{"formula": "Bi2MoO6", "sg": "P42/mnm", "case": "Sn_Bi, dopant: Sn, 25%", "xc": "PBE0", "remark": "doubtful", "calculated widest gap near the Fermi level [eV]": 1.505, "calculated gap between filled and empty levels [eV]": 1.505, "experiment": "undoped Bi2MoO6 (Aurivillius layered, Pca21): band gap 2.72 eV (powder, 300 K, UV-Vis diffuse reflectance)"}
{"formula": "Cd4Zn2S3Te3", "sg": "P3m1", "case": "O_i×, vs. pure elements, 36 atoms/cell", "xc": "DFT-PBEsol", "defect formation energy [eV]": -0.26}
{"formula": "WFe5Al4 (101)", "sg": "P4/mmm", "case": "film 5.6 angstroms in thickness", "xc": "DFT-HSE06", "remark": "doubtful", "work function [eV]": 4.10}
{"formula": "Ti4AgGa3", "sg": "P4/mmm", "xc": "PBEsol+DMFT", "largest lasting moment of a d shell in the paramagnet [μB]": 0.329, "largest instantaneous moment of a d shell [μB]": 1.690, "mass enhancement of the quasiparticles": 1.316}
{"formula": "MgB4 (magnesium tetraboride)", "sg": "Pnma", "case": "(001) slab, film 7.4 angstroms in thickness", "xc": "DFT-r2SCAN", "ionization potential [eV]": 3.68}
{"formula": "HfTiSnS6", "sg": "Cm", "xc": "HSE06+D3(BJ)", "mean electron mass [electron masses]": 0.60}
{"formula": "La8Ir3", "sg": "R-3", "case": "(0001) surface, 12.2 Å film", "xc": "DFT-r2SCAN", "mean distance to the nearest neighbour [Å]": 2.789, "distance between the film's outermost nuclei [Å]": 10.64, "shortest distance between two atoms [Å]": 2.562}
{"formula": "ZrTi2In5 (100)", "sg": "I4/mmm", "case": "film 4.3 angstroms in thickness", "xc": "HSEsol", "calculated band gap [eV]": 0.00}
{"formula": "LaYbH2O4", "sg": "Pm", "xc": "MACE-MPA-0+D3(BJ) (machine-learned potential)", "highest zone-centre vibration of the computed cell [cm⁻¹]": 3639}
{"formula": "ordered Hf0.75Ti0.25O2", "sg": "P-43m", "case": "N_O (3-fold site), 1 in every 16 substituted", "xc": "WC", "remark": "doubtful", "calculated widest gap near the Fermi level [eV]": 1.849}
{"formula": "BaV3O8", "sg": "P21/m", "xc": "HSE12", "calculated gap between filled and empty levels [eV]": 3.755, "largest spin moment on one atom [μB]": 0.770}
{"formula": "AlN (aluminum nitride)", "sg": "F-43m", "xc": "PBEsol0", "calculated widest gap near the Fermi level [eV]": 5.191, "calculated gap between filled and empty levels [eV]": 5.191, "experiment": "band gap 5.34 eV (zincblende)"}
{"formula": "alpha-tantalum hemicarbide", "xc": "DFT-PBEsol", "density of states within about 0.4 eV of the Fermi level [states/eV per atom]": 0.287}
{"formula": "Ag3MnF7", "case": "(010) film, about 11 Å thick (on the ordered crystal's own axes), with Na for the outermost Ag", "xc": "DFT-HSE06", "ionization potential [eV]": 6.54}
{"formula": "hexagonal yttrium indium oxide", "sg": "P63cm", "case": "Ta_Y (site 2 of 2), 1 in every 6 substituted", "xc": "MACE-MPA-0 (machine-learned potential)", "substitution energy [eV]": 2.73}
{"formula": "IrCo4Al5 (110)", "sg": "P4/mmm", "case": "film 6.1 angstroms in thickness", "xc": "DFT-r2SCAN", "density of states within about 0.2 eV of the Fermi level [states/eV per atom]": 0.689}
{"formula": "ordered Hg0.4Zn0.6Se (100)", "sg": "Imm2", "case": "film 6.2 angstroms in thickness", "xc": "DFT-r2SCAN", "surface energy [J/m²]": 0.34}
{"formula": "Zr3CoGe2", "sg": "Pnma", "case": "(100) surface, 16.0 Å film", "xc": "DFT-HSE06", "remark": "doubtful: it includes the strain energy of another functional's geometry", "surface energy [J/m²]": 1.81}
{"formula": "ordered Ga0.25Al0.75P0.5Sb0.5", "sg": "Cm", "xc": "DFT-PBEsol", "energy of formation [eV per atom]": -0.26}
{"formula": "Fe2Zn2OTe3", "sg": "P2221", "case": "neutral Fe vacancy, 32-atom cell, from the pure elements", "xc": "DFT-r2SCAN", "remark": "doubtful: it relaxed to a cell whose proportions differ from the given one's by over 8%", "defect formation energy [eV]": -0.04}
{"formula": "CuTi2Te4", "sg": "I41/amd", "case": "Cr_Cu, 1 in every 4 substituted", "xc": "MACE-MPA-0 (machine-learned potential)", "substitution energy [eV]": 0.82}
{"formula": "AuSn4", "case": "(010) film, about 12 Å thick", "xc": "DFT (LDA)", "work function [eV]": 4.21}
{"formula": "LaRuIn4", "sg": "Pmma", "xc": "DFT-PBEsol", "volume [Å³ per atom]": 22.9}
{"formula": "ZrTi3V8N4", "sg": "I4mm", "xc": "PET-OMat-S (machine-learned potential)", "transverse speed of sound in a polycrystal [km/s]": 3.571, "elastic Debye temperature [K]": 517.8}
{"formula": "ZrS2 (zirconium disulfide)", "sg": "R-3m", "case": "sheet, number of layers: 3", "xc": "HSE06+D3", "cleavage energy [J/m²]": 0.23}
{"formula": "HfSnGe2O8", "sg": "Imm2", "xc": "DFT-PBEsol", "hole mass (harmonic mean over directions) [m_e]": 1.571, "shear modulus (Hill average) [GPa]": 97.92, "Young's modulus (Hill average) [GPa]": 253.8, "Poisson's ratio (Hill average)": 0.296, "longitudinal speed of sound in a polycrystal [km/s]": 6.837}
{"formula": "Sr2RuRhSi2", "sg": "P-4m2", "case": "Rh_Si×, vs. pure elements, 24 atoms/cell", "xc": "PET-MAD-S 1.6 (machine-learned potential)", "defect formation energy [eV]": 2.49}
{"formula": "ordered Sn0.2Ge0.8S0.8Se0.2", "sg": "Cm", "case": "V_Ge× (site 1 of 4), vs. pure elements, 30 atoms/cell", "xc": "OFR2", "remark": "doubtful: it includes the strain energy of another functional's geometry", "defect formation energy [eV]": 0.01}
{"formula": "Hf2TiSnS8", "sg": "C2/m", "xc": "MACE-MPA-0+D3(BJ) (machine-learned potential)", "remark": "without LO-TO splitting", "top optical phonon [cm⁻¹]": 345}
{"formula": "ordered BaAl0.5Ga1.5O4", "sg": "P3", "xc": "DFT-r2SCAN", "volume [Å³ per atom]": 15.7}
{"formula": "SrInN (100)", "sg": "P4/nmm", "case": "film 3.8 angstroms in thickness", "xc": "r2SCAN+D3(BJ)-ATM", "calculated smallest direct gap [eV]": 0.884}
{"formula": "MgTi4SnC2", "sg": "P-6m2", "case": "Sb substituting for Sn, 1 in 4", "xc": "LAK", "density of states within about 0.4 eV of the Fermi level [states/eV per atom]": 0.491}